According to r2SCAN, harmonic, ZrWN<sub>2</sub> (Pnma) has a frequency of the lowest-lying optic mode at the Brillouin-zone centre (r²SCAN, imaginary taken as negative) of 97 cm^-1, a largest vibrational wavenumber at the Brillouin-zone centre (r2SCAN, LO shift omitted) of 676 cm^-1, a min. cell-doubling phonon freq. (r2SCAN, imaginary as negative) of 45 cm^-1, a largest imaginary phonon frequency (r2SCAN, given as negative, 0 if none) of 0 cm^-1, a maximum phonon wavenumber at the r2SCAN level of 679 cm^-1 and a r2SCAN phonon frequency averaged over all modes of 348 cm^-1.

According to r2SCAN, harmonic, AgThNTe (P4/nmm) has a frequency of the lowest-lying optic mode at the Brillouin-zone centre (r²SCAN, imaginary taken as negative) of 40 cm^-1, a largest vibrational wavenumber at the Brillouin-zone centre (r2SCAN, LO shift omitted) of 516 cm^-1, a min. cell-doubling phonon freq. (r2SCAN, imaginary as negative) of 25 cm^-1, a largest imaginary phonon frequency (r2SCAN, given as negative, 0 if none) of 0 cm^-1, a maximum phonon wavenumber at the r2SCAN level of 630 cm^-1 and a r2SCAN phonon frequency averaged over all modes of 184 cm^-1.

According to r2SCAN, harmonic, MgSiO<sub>3</sub> (C2/m) has a frequency of the lowest-lying optic mode at the Brillouin-zone centre (r²SCAN, imaginary taken as negative) of 175 cm^-1, a largest vibrational wavenumber at the Brillouin-zone centre (r2SCAN, LO shift omitted) of 1011 cm^-1, a min. cell-doubling phonon freq. (r2SCAN, imaginary as negative) of 72 cm^-1, a largest imaginary phonon frequency (r2SCAN, given as negative, 0 if none) of 0 cm^-1, a maximum phonon wavenumber at the r2SCAN level of 1129 cm^-1 and a r2SCAN phonon frequency averaged over all modes of 488 cm^-1. Experimentally, MgSiO3 (R-3) has a highest zone-centre phonon of 802 cm⁻¹ (powder, 293 K, Raman spectroscopy).

According to r2SCAN, harmonic, YB4 (P4/mbm) has a frequency of the lowest-lying optic mode at the Brillouin-zone centre (r²SCAN, imaginary taken as negative) of 136 cm^-1, a largest vibrational wavenumber at the Brillouin-zone centre (r2SCAN, LO shift omitted) of 1232 cm^-1, a min. cell-doubling phonon freq. (r2SCAN, imaginary as negative) of 105 cm^-1, a largest imaginary phonon frequency (r2SCAN, given as negative, 0 if none) of 0 cm^-1, a maximum phonon wavenumber at the r2SCAN level of 1232 cm^-1 and a r2SCAN phonon frequency averaged over all modes of 567 cm^-1.

According to r2SCAN+rVV10, harmonic, Ge<sub>3</sub>TaSb<sub>23</sub>Se<sub>43</sub> (R3) has a frequency of the lowest-lying optic mode at the Brillouin-zone centre (r²SCAN, imaginary taken as negative) of 13 cm^-1, a largest vibrational wavenumber at the Brillouin-zone centre (r2SCAN, LO shift omitted) of 354 cm^-1, a largest imaginary phonon frequency (r2SCAN, given as negative, 0 if none) of 0 cm^-1, a maximum phonon wavenumber at the r2SCAN level of 355 cm^-1, a r2SCAN phonon frequency averaged over all modes of 116 cm^-1 and an upper edge divided by lower edge of the lowest-frequency gap in the r2SCAN phonon spectrum (set to 1 without a gap) of 1.07.

According to r2SCAN, harmonic, LiBe<sub>3</sub>BO<sub>5</sub> (P2<sub>1</sub>) has a frequency of the lowest-lying optic mode at the Brillouin-zone centre (r²SCAN, imaginary taken as negative) of 179 cm^-1, a largest vibrational wavenumber at the Brillouin-zone centre (r2SCAN, LO shift omitted) of 1129 cm^-1, a min. cell-doubling phonon freq. (r2SCAN, imaginary as negative) of 92 cm^-1, a largest imaginary phonon frequency (r2SCAN, given as negative, 0 if none) of 0 cm^-1, a maximum phonon wavenumber at the r2SCAN level of 1167 cm^-1 and a r2SCAN phonon frequency averaged over all modes of 628 cm^-1.

At the r2SCAN, harmonic level, HgZnF<sub>4</sub> (Cmc2<sub>1</sub>) shows a frequency of the lowest-lying optic mode at the Brillouin-zone centre (r²SCAN, imaginary taken as negative) of 41 cm^-1, a largest vibrational wavenumber at the Brillouin-zone centre (r2SCAN, LO shift omitted) of 486 cm^-1, a min. cell-doubling phonon freq. (r2SCAN, imaginary as negative) of -104 cm^-1, a largest imaginary phonon frequency (r2SCAN, given as negative, 0 if none) of -104 cm^-1 and a maximum phonon wavenumber at the r2SCAN level of 486 cm^-1.

According to r2SCAN+rVV10, harmonic, In<sub>3</sub>F<sub>5</sub> (Pm) has a frequency of the lowest-lying optic mode at the Brillouin-zone centre (r²SCAN, imaginary taken as negative) of 33 cm^-1, a largest vibrational wavenumber at the Brillouin-zone centre (r2SCAN, LO shift omitted) of 422 cm^-1, a min. cell-doubling phonon freq. (r2SCAN, imaginary as negative) of -18 cm^-1, a largest imaginary phonon frequency (r2SCAN, given as negative, 0 if none) of -18 cm^-1 and a maximum phonon wavenumber at the r2SCAN level of 511 cm^-1.

According to r2SCAN, harmonic, KCN (C2/m) has a frequency of the lowest-lying optic mode at the Brillouin-zone centre (r²SCAN, imaginary taken as negative) of -86 cm^-1, a largest vibrational wavenumber at the Brillouin-zone centre (r2SCAN, LO shift omitted) of 2195 cm^-1, a min. cell-doubling phonon freq. (r2SCAN, imaginary as negative) of -107 cm^-1, a largest imaginary phonon frequency (r2SCAN, given as negative, 0 if none) of -107 cm^-1 and a maximum phonon wavenumber at the r2SCAN level of 2276 cm^-1.

At the r2SCAN, harmonic level, pyrochlore Ca<sub>2</sub>Sb<sub>2</sub>O<sub>7</sub> shows a frequency of the lowest-lying optic mode at the Brillouin-zone centre (r²SCAN, imaginary taken as negative) of 140 cm^-1, a largest vibrational wavenumber at the Brillouin-zone centre (r2SCAN, LO shift omitted) of 811 cm^-1, a min. cell-doubling phonon freq. (r2SCAN, imaginary as negative) of 93 cm^-1, a largest imaginary phonon frequency (r2SCAN, given as negative, 0 if none) of 0 cm^-1, a maximum phonon wavenumber at the r2SCAN level of 830 cm^-1 and a r2SCAN phonon frequency averaged over all modes of 373 cm^-1.

At the r2SCAN, harmonic level, MgB<sub>2</sub>C<sub>6</sub> (P2<sub>1</sub>/c) shows a frequency of the lowest-lying optic mode at the Brillouin-zone centre (r²SCAN, imaginary taken as negative) of 79 cm^-1, a largest vibrational wavenumber at the Brillouin-zone centre (r2SCAN, LO shift omitted) of 1415 cm^-1, a min. cell-doubling phonon freq. (r2SCAN, imaginary as negative) of 51 cm^-1, a largest imaginary phonon frequency (r2SCAN, given as negative, 0 if none) of 0 cm^-1, a maximum phonon wavenumber at the r2SCAN level of 1471 cm^-1 and a r2SCAN phonon frequency averaged over all modes of 780 cm^-1.

According to r2SCAN, harmonic, ScAu<sub>2</sub>Zn (Fm-3m) (at: X) has a frequency of the lowest-lying optic mode at the Brillouin-zone centre (r²SCAN, imaginary taken as negative) of 70 cm^-1, a largest vibrational wavenumber at the Brillouin-zone centre (r2SCAN, LO shift omitted) of 215 cm^-1, a min. cell-doubling phonon freq. (r2SCAN, imaginary as negative) of 15 cm^-1, a largest imaginary phonon frequency (r2SCAN, given as negative, 0 if none) of 0 cm^-1, a maximum phonon wavenumber at the r2SCAN level of 223 cm^-1 and a r2SCAN phonon frequency averaged over all modes of 111 cm^-1.